DFT results

formula	system	experiment	theory	remark	result
CNH* → NH* + C* reaction on aluminum-terminated θ-CuAl₂(001)	-	-	RPBE//rev-vdW-DF2	-	energy barrier for the surface reaction from the adsorbed initial state 0.97 eV
solid Cu2(C8H18Si2)2(C2O4) (C8H18Si2 has SMILES C[Si](C)(C)C#C[Si](C)(C)C, C2O4 has SMILES O=C([O-])C(=O)[O-])	molecular crystal in the C2/c structure, primitive cell of 2 formula units	-	rev-vdW-DF2	-	mean Cu-O bond length 2.002 Å; mean Cu-C bond length 1.961 Å; shortest intermolecular d(O···H) 2.52 Å; shortest nonbonded H...H distance between molecules 2.27 Å; shortest nonbonded C...C distance between molecules 3.45 Å; shortest intermolecular d(Cu···C) 3.45 Å
nonpolar o-phase (Pbcn) HfO₂ (010) film with 5 layers of metal ions and vacuum on both sides	indices defined for lattice constants 4.9, 5.7, 5.2 Å, nothing adsorbed	-	r2SCAN+rVV10	not checked against measurements	E_surf (mean of both faces) 1.74 J/m²; E − E(bulk monoclinic P21/c) 675.6 meV per cation; ΔE_bulk of the parent phase relative to the m-phase (P21/c) 120.4 meV per cation; magnitude of the vacuum potential step across the slab 0.01 eV
hexagonal close-packed Zn	-	-	PBEsol + Boltzmann transport	-	electron-phonon resistivity at 673 K along [100] 12.1 μΩ-cm; c-axis phonon-limited resistivity at 673 K 13.5 μΩ-cm; direction-averaged phonon-limited resistivity at 673 K 12.5 μΩ-cm
amorphous gallium-zinc oxide (5:1 Ga:Zn)	Ga atom (neighbours O at 1.83, 1.90, 2.06 and 2.10 Å; nearest metal Ga at 2.76 Å; 1.48 Å from the defect) with the most spin in its sphere at an O vacancy (charge +1; the missing O was bonded to 3 Ga; nearest metals Ga at 1.5 Å, Ga at 1.9 Å, Ga at 2.2 Å, Ga at 3.2 Å and Ga at 3.6 Å)	-	HSE06 on r2SCAN geometries	a learned potential made the glass; this form is never the stable one in HSE06	s contribution to the local spin moment in the PAW sphere 0.080 electrons; atomic p spin population (PAW sphere) 0.071 electrons; d-orbital spin population in the atom's PAW sphere 0.012 electrons
gas-phase reaction Al(CH3CH(CH3)O)(CH3)2 → Al(CH3)3 + CH3CHO	-	-	r2SCAN+rVV10//PBE0-D3(BJ)	not checked against measurements	ΔrH(298 K) 182.7 kJ mol⁻¹
rock-salt GaN with 6.25% of the cations replaced by Be and 2.08% of the N atoms removed for charge neutrality	relaxed lattice parameters and positions (zero stress), one Ga₄₅Be₃N₄₇ SQS, no configurational averaging	-	DFT (LDA)	not checked against measurements	cell length a 4.189 Å
cubic TiBr₄	-	volume = 35.67 Å³/atom (diffraction)	rev-vdW-DF2	-	volume per atom 35.5 Å^3/atom